Simulation summary

* ScYGaN<sub>3</sub> [P3m1, No. 156]: PET-MAD-S 1.6 (machine-learned potential) cell volume per atom 11.7 Å³/atom
* ordered ZnS<sub>0.5</sub>Se<sub>0.5</sub> [P-4m2, No. 115], (001) in-plane biaxial strain of +4.5%, no out-of-plane cell relaxation: r2SCAN+D3(BJ) calculated lowest direct band-gap energy E<sub>dir</sub> 1.856 eV
* rock salt SrO, +1.5% equibiaxial strain in (001): HSE06@PBE calculated lowest direct band-gap energy E<sub>dir</sub> 5.072 eV [expt.: SrO (Fm-3m): smallest direct gap = 5.79 eV (at X, at an unstated temperature, by optical measurements, on a single crystal)]
* hcp Cd [P6<sub>3</sub>/mmc, No. 194]: DFT (LDA) cell volume per atom 19.5 Å³/atom [expt.: volume = 21.59 Å³/atom (diffraction)]
* NaZn<sub>3</sub> [Pm-3m, No. 221]: DFT-PBEsol bulk modulus 45 GPa
* CoTi<sub>3</sub> [P4/mmm, No. 123]: EAM (force field) (remark: without LO-TO splitting) highest optical phonon frequency at Γ 287 cm⁻¹
* ordered Ge<sub>0.5</sub>Si<sub>0.5</sub>C [R3m, No. 160], +2.4% equibiaxial strain in (0001): SCAN cell volume per atom 12.1 Å³/atom
* Ba<sub>2</sub>N [R-3m, No. 166], -1.2% equibiaxial strain in (0001): DFT-r2SCAN cell volume per atom 34.8 Å³/atom [expt.: unstrained Ba2N (R-3m): volume = 35.03 Å³/atom (293 K, diffraction)]